DFT results

YInS2 (space group P63/mmc), (0001) surface / r2SCAN+rVV10 / γ_surf: 0.22 J m-2
Be3GePN5 (space group C2), (311) face / DFT (r2SCAN) (remark: may be polar) / γ_surf: 2.77 J m-2
CuBSe2 (space group Pna21) / HSE06+D3 / net magnetization: 0.00 μ_B/atom
Na3V(SO4)3 (space group R3c) / DFT (r2SCAN) / net magnetization: 0.00 μ_B/atom
Sr5Ru3H16 (space group R3m) / hybrid DFT (HSE06) / computed E_gap: 2.55 eV
PtTiS4 (space group P3m1), (11-20) surface / r2SCAN+rVV10 / γ_surf: 1.20 J m-2
Sr4SbTe2Br (space group I4/mmm), neutral Br vacancy / r2SCAN+rVV10 / net moment change per monovacancy (ΔM_vac): 1 μ_B
ordered Hg0.8Cd0.2Te (space group Ima2) / r2SCAN+rVV10 / elastic shear modulus: 8 GPa / Young's modulus: 21 GPa [experiment: Hg0.8Cd0.2Te (alloy, F-43m): Young's modulus = 48.1 GPa (single crystal, (111) face, Bridgman-grown)]
Yb6Nb34C39 (space group I4/m) / DFT (r2SCAN) / atomic volume: 11.7 Å^3/atom
Hf4In2C3 (space group C2/m), non-spin-polarized / DFT (r2SCAN) / heat of formation: -0.83 eV per atom
cubic strontium titanate / r2SCAN+U+rVV10 / heat of formation: -3.48 eV per atom [experiment: formation enthalpy = -1671 kJ/mol, or -3.463 eV/atom (298 K, Kubaschewski's thermochemical tables)]
GdNi7O12 (space group Im-3), (100) surface / DFT (r2SCAN) / γ_surf: 1.60 J m-2
RhSi (space group Pnma) / DFT (r2SCAN) / Wulff-averaged surface energy: 1.88 J m-2 / largest {hkl} Wulff area fraction: 36 % / ECS flatness: 1.32 / elongation of the Wulff polyhedron: 1.04 / Wulff crystal sphericity: 0.93 / formation energy of a 5 nm nanoparticle: -0.635 eV per atom
CuGeAsS (space group R3m), (0001) face / DFT (r2SCAN) / γ_surf: 0.33 J m-2
Ba3AlN3 (space group P21/c) / r2SCAN+rVV10 / net magnetization: 0.00 μ_B/atom
iridium trioxide (space group Im-3) / DFT (r2SCAN) / atomic volume: 11.5 Å^3/atom